DFT results

## ScFeCo2C (space group #123)
PBEsol+SOC results
average DOS within approximately ±0.4 eV of the Fermi level: 0.680 states/eV per atom
largest on-site spin moment: 0.500 μB
highest atom-resolved orbital moment mL in absolute value: 0.044 μB

## Al2C (space group #164)
HSE06+D3(BJ) results
average DOS within approximately ±0.2 eV of the Fermi level: 0.115 states/eV per atom

## CaAlAsO (space group P63mc)
HSE06 results
theoretical bandgap energy: 2.88 eV

## Al2SiO5 (space group Cmcm), on the lattice of Al2TiO5
HSE06 results
theoretical direct band gap: 6.407 eV
expt.: unstrained Al2SiO5 (Pnma): band gap 9.1 eV (single crystal, XPS valence edge plus core-level electron energy loss onset)

## LaCdSi (space group #63)
HSE06 results
theoretical bandgap energy: 0.00 eV

## CaZnBr2 (space group R-3m)
WC results
elastic stiffness constant C44: -2.22 GPa

## Ba4SbTe2Br (space group #139)
r²SCAN+D3(BJ) results
min. optical phonon freq. at Γ (imag. as negative): 42.91 cm⁻¹

## V2CuC (space group #166)
PET-OMat-S (machine-learned potential) results
elastic stiffness constant C44: 80.41 GPa
ν_VRH: 0.265
vL (polycrystal): 6.582 km s⁻¹
vt (polycrystal): 3.720 km s⁻¹
Debye temperature (elastic): 544.7 K

## ZrAuCd2 (space group #123), lattice parameters set to ZrAuIn2 values
PBEsol results
average DOS within approximately ±0.2 eV of the Fermi level: 0.957 states/eV per atom
average electron speed at the Fermi level: 4.015 10⁵ m/s

## ordered K0.5NaRb0.5AgBi (space group #6)
HSE06 results
remark: doubtful: it includes the strain energy of another functional's geometry
mixing energy relative to K3RbAg2Bi2 and Na3RbAg2Bi2 in the Pm structure: 12.20 meV/atom

## ordered TiS1.5Te0.5 (space group #31)
rev-vdW-DF2 results
average volume per atom: 22.0 Å³ per atom

## Hf3TaBi2P2 (space group #156)
LDA results
average volume per atom: 19.9 Å³ per atom

## InAlO3 (space group #160)
r2SCAN results
CBM effective mass: 0.29 m_e

## ordered CsCd0.5Hg0.5Sb (space group #187), lattice parameters set to Rb2CdHgSb2 values
r2SCAN results
mean nearest-neighbour distance: 3.176 angstrom
average Cs-site bond length (12 nearest neighbors): 3.926 angstrom

## B7NP6 (space group I-4m2)
MGGAC results
harmonic average of the effective mass of holes over crystal directions: 0.323 m_e

## ZrTeSeCl2 (space group #8)
rVV10 results
average volume per atom: 27.2 Å³ per atom

## BaSrZnWO6 (space group #216)
TM results
ΔEf: -2.55 eV/atom

## LuYPd4Al2 (space group #187)
rSCAN results
remark: doubtful: it includes the strain energy of another functional's geometry
ΔEf: -0.98 eV/atom

## ordered Hf0.5Ti1.5SiC3 (space group #156)
PBEsol results
average volume per atom: 12.4 Å³ per atom

## Rb3SbTe3 (space group #160)
MGGAC results
CBM effective mass: 0.54 m_e

## La2InGa (space group Fm-3m)
SevenNet-0 (machine-learned potential) results
isotropic shear modulus μ (Hill approximation): 6.19 GPa
Young's modulus E in the Hill approximation: 17.81 GPa
elastic stiffness constant C11: 52.95 GPa
elastic stiffness constant C12: 46.99 GPa
elastic stiffness constant C44: 10.04 GPa
ν_VRH: 0.439

## YScAuAg (space group F-43m)
PET-OMat-S (machine-learned potential) results
remark: without LO-TO splitting
ω_max(Γ): 171 cm⁻¹

## ZnGaAsS (space group #160)
PBEsol on HSE06 bands + spin-orbit coupling results
isotropic average of the electron mobility at room temperature: 1125 cm²/(V s)
μe,ab (300 K): 1109 cm²/(V s)
c-axis component of the electron mobility tensor at room temperature: 1157 cm²/(V s)
average electron mobility in the strained plane at room temperature: 1109 cm²/(V s)
μn (300 K, normal to strain plane): 1157 cm²/(V s)
p-type carrier mobility at room temperature (orientational average): 278.3 cm²/(V s)

## MgTaRh2 (space group #139)
OFR2 results
average DOS within approximately ±0.2 eV of the Fermi level: 0.350 states/eV per atom
average electron speed at the Fermi level: 5.543 10⁵ m/s

## MgCoB (space group #129)
MS-PBEl results
remark: doubtful: it includes the strain energy of another functional's geometry
ΔEf: -0.17 eV/atom

## BaSe2 (space group #15)
HSE06 results
average volume per atom: 33.6 Å³ per atom
expt.: volume 33.10 Å³/atom (diffraction)

## Pt6SnSb (space group #225)
RPA@r²SCAN results
ΔEf: -0.29 eV/atom

## ZrS2 (space group #61)
HISS results
theoretical direct band gap: 2.259 eV

## Hf2Nb2Zn (space group #139)
OFR2 results
average DOS within approximately ±0.2 eV of the Fermi level: 0.991 states/eV per atom

## BaLi2Se2 (space group I4/mmm)
PET-OMAD-S (machine-learned potential) results
bulk modulus: 38 GPa

## W3VCN (space group #44), (010) biaxial strain, ε = -1.5%
HSE06 results
average DOS within approximately ±0.2 eV of the Fermi level: 0.256 states/eV per atom
elastic strain energy: 13.82 meV/atom
mean in-plane stress σ∥ (positive = tensile): -13.17 GPa

## MgSc3O (space group #221)
r²SCAN+rVV10 results
average volume per atom: 17.8 Å³ per atom